First-principles data

## tetragonal gadolinium chromate(V) in I41/amd
r2SCAN+U results
saturation magnetisation μ_0M_s: 1.14 T
experiment: saturation moment per atom 1.312 μB (powder, 4 K, SQUID magnetometry at 9 T)

## monoclinic CrV2O7 in C2
r2SCAN+U results
saturation magnetisation μ_0M_s: 0.18 T

## Co2Si in Pnma
r²SCAN results
saturation magnetisation μ_0M_s: 0.57 T
magnitude of the spin polarisation P at the Fermi energy: 29 %
magnetic energy difference ΔE = E_other − E_FM (lowest-energy other order): 16 meV per magnetic atom

## monoclinic vanadium(II) oxide in Cm
r2SCAN+U results
saturation magnetisation μ_0M_s: 0.00 T
magnetic energy difference ΔE = E_other − E_FM (lowest-energy other order): -438 meV per magnetic atom